Simulation summary

- VNb (Pm$\bar{3}$m, #221): GGA-PBE density of states N(E) averaged over approximately E$_{F}$ ± 0.2 eV 1.863 states/eV per atom, average electron speed at the Fermi level 4.020 10⁵ m/s
- rock-salt LiCl (Fm-3m): GGA-PBE theoretical smallest direct gap 6.396 eV; vs experiment: band gap 9.4 eV
- L12 lanthanum tristannide: GGA-PBEsol compression modulus 64 GPa; vs experiment: bulk modulus 51.5 GPa (295 K, from elastic constants of the neutron phonon dispersion)
- NbMoGe$_{4}$ (P4/mmm, #123): GGA-PBEsol compression modulus 168 GPa
- cubic diamond (carbon), P = 3 GPa: GGA-PBEsol compression modulus 462 GPa; vs experiment: C (diamond, Fd-3m) at ambient pressure: bulk modulus 442 GPa
- KYS2 (R-3m), at 2 GPa: GGA-PBEsol atomic volume 24.0 Å³ per atom; vs experiment: KYS2 (R-3m) at ambient pressure: volume 25.54 Å³/atom (293 K, diffraction)
- WRu$_{2}$Al (Fm$\bar{3}$m, #225): PBE+SOC theoretical band gap 0.00 eV
- InAl$_{2}$N$_{3}$ (I$\bar{4}$m2, #119), (001) in-plane biaxial strain of -4.5%: optB88-vdW atomic volume 11.7 Å³ per atom